Formula & Symmetry & Case & Functional & Remark & Theoretical electronic band gap [eV] & lab value \\
\hline
ZrTa2C3 & I4/mmm & - & LDA & - & 0.0 & - \\
monoclinic KH$_2$N & - & - & GW (G0W0 from PBE) & - & 4.4 & - \\
rhombohedral In$_2$PAs & R3m & (11$\bar{2}$0) surface, thickness t = 4.2 Å & PBE+D3(BJ) & - & 1.7 & - \\
orthorhombic gold(III) oxide & Fdd2 & - & HSE06@PBE & - & 2.5 & - \\
tetragonal Ag$_4$TiS$_4$ & I$\bar{4}$2m & - & HSE03 & - & 2.0 & - \\
alpha-gallium oxide & - & (0001) surface, thickness t = 11.2 Å & HSE06@PBE & - & 4.6 & bulk Ga2O3 (α, corundum, R-3c): band gap 5.1 eV \\
monoclinic SnSiO$_4$ & P2$_1$/c & (0 1 0) surface, thickness t = 6.8 Å & HSE06 & - & 3.8 & - \\
rhombohedral Cd$_5$S$_3$Se$_2$ & R3m & (11$\bar{2}$0) surface, thickness t = 6.4 Å & MS2 & - & 1.9 & - \\
trigonal GaAl$_2$N$_3$ & P3m1 & (11$\bar{2}$0) surface, thickness t = 4.7 Å & HSE06@PBE & - & 2.7 & GaAl2N3 (alloy, P63mc): band gap 4.87 eV (film, optical transmittance and reflectance) \\
orthorhombic NaO$_4$Cl & - & (0 0 1) surface, thickness t = 3.6 Å & PBEsol & - & 5.5 & - \\
β-yttrium disilicate & C2/m & (1 1 0) surface, thickness t = 5.4 Å & HSE03 & - & 5.0 & - \\
tetragonal lithium aluminate & P4$_1$2$_1$2 & - & WC & - & 4.5 & - \\
hexagonal V$_2$WC$_3$ & P$\bar{6}$2c & (10$\bar{1}$0) surface, thickness t = 4.3 Å & PBE & - & 0.0 & - \\
monoclinic Sn$_2$GeSi$_2$CN$_8$ & Pm & - & PBE+D3 & - & 1.0 & - \\
MnP-type platinum monogermanide & - & (1 0 0) surface, thickness t = 11.5 Å & rev-vdW-DF2 & - & 0.0 & bulk PtGe (B31, Pnma): band gap 0 eV (a metal, no gap) \\
hexagonal zinc sulfide & - & (11$\bar{2}$0) surface, thickness t = 5.7 Å & PBEsol & - & 2.8 & bulk ZnS (P63mc): band gap 3.87 eV \\
tetragonal MnCrFe$_8$B$_4$Si$_2$ & I4/m & - & TPSS & - & 0.0 & - \\
brucite (MgH$_2$O$_2$) & - & ultrathin sheet, 5L & HSE06@PBE & - & 5.0 & - \\
wurtzite CdTe & P63mc & - & HSE06@PBE & - & 1.3 & CdTe (P63mc): band gap 1.47 eV (film, UV-Vis absorption) \\
triclinic B$_4$N$_2$AsP & P1 & - & PBE+D3(BJ) & doubtful: it relaxed to a cell whose proportions differ from the given one's by over 8% & 0.0 & - \\
LiH & Fm-3m & (001) surface, 22.1 Å film & RPBE & - & 2.6 & - \\
tetragonal HfWTe$_8$ & P422 & (1 0 0) surface, thickness t = 19.4 Å & PBEsol & - & 0.0 & - \\
monoclinic BaGa$_2$As$_2$ & P2$_1$/c & (0 1 0) surface, thickness t = 19.7 Å & HSE06@PBE & - & 1.4 & - \\
rhombohedral Mg$_2$HgZn$_2$Te$_5$ & R3m & - & PBE & - & 0.5 & - \\
trigonal InAl$_2$P$_2$As & P3m1 & (11$\bar{2}$0) surface, thickness t = 6.0 Å & PBE0@PBE & - & 1.8 & - \\
In3GaP4 & P-43m & - & LDA & - & 0.6 & In0.75Ga0.25P (P63mc): band gap 1.6 eV (nanostructure, 10 K, photoluminescence assigned to band-to-band emission) \\
chalcopyrite magnesium germanium arsenide & - & - & LDA & - & 0.7 & - \\
titanium disilicide & - & film, in (001) orientation,, around 7 angstroms thick, outermost silicon swapped out for tin & PBE & - & 0.0 & - \\
trigonal Cd$_2$SeTe & P3m1 & (11$\bar{2}$0) surface, thickness t = 8.9 Å & LDA & - & 1.4 & - \\
trigonal In$_3$PAsSb & P3m1 & (11$\bar{2}$0) surface, thickness t = 8.7 Å & HSE03 & - & 1.4 & - \\
3R-WS2 & R3m & - & rev-vdW-DF2 & - & 1.0 & optical gap 2.07 eV (3R) \\
Hf2TiN3 & Immm & (010) surface, 8.9 Å film & r²SCAN+rVV10 & - & 0.0 & - \\